Simulation summary

AgCl, (001) film, about 11 Å thick | DFT-PBEsol | ionization potential 5.44 eV
wurtzite MgTe, P dopant on a Te site, 1 in 18 | HSE03 | calculated largest E_g near the Fermi energy 2.855 eV | calculated energy gap between occupied and unoccupied states 0.000 eV | maximum atom-resolved spin moment 0.146 μ_B [measured: undoped MgTe (β, wurtzite, P63mc): band gap 3.49 eV (direct)]
orthorhombic GeS (space group Pnma) | DFT (LDA) (remark: doubtful) | directionally averaged hole effective mass (harmonic mean) 0.474 m_0 [measured: hole mass 2.44 m_e (orthorhombic layered, along c, 77 K, ARPES)]
BaSrTiSnO6 (space group F-43m, no. 216) | DFT (r2SCAN) (remark: doubtful) | conduction-band effective mass 3.21 m_0
BiSeI (space group Pnma) | r²SCAN+D4 | calculated largest E_g near the Fermi energy 1.798 eV | calculated energy gap between occupied and unoccupied states 1.798 eV [measured: band gap 1.32 eV (SbSI type)]
InAlO3 (space group C2/m), neutral Al-on-In antisite, 30-atom cell | DFT-PBE | mean outward displacement of first-shell atoms from the defect site -0.181 Å | maximum host-atom displacement 0.246 Å
CoPdNiSi6 (space group P3m1, no. 156), Ru dopant on a Ni site, 1 in 4 | SevenNet-0 (machine-learned potential) | substitution energy -0.25 eV
In2Ga5As7 (space group P1), neutral As-on-Ga antisite (site 3 of 5), 28-atom cell | DFT-PBE | mean outward displacement of first-shell atoms from the defect site 0.106 Å | maximum host-atom displacement 0.132 Å
Nb2WCN2 (space group P3m1, no. 156), (11-20)-oriented surface, 5.9 Å film | DFT (r2SCAN) (remark: doubtful: it includes the strain energy of another functional's geometry) | specific surface energy 3.28 J/m^2
ordered In0.75Ga0.25Se0.75S0.25 (space group Pm, no. 6), atomically thin sheet, 1 layer | PBE+D3(BJ) | ionization potential 6.04 eV
Ti4Al2CN (space group P-3m1, no. 164) | DFT (LDA) | density of electronic states g(E) within roughly 0.2 eV on either side of the Fermi level 0.438 states/eV per atom
hexagonal Gd2O3, (0001)-oriented surface, 11.7 Å film | SevenNet-0+D3(BJ) (machine-learned potential) | specific surface energy 1.14 J/m^2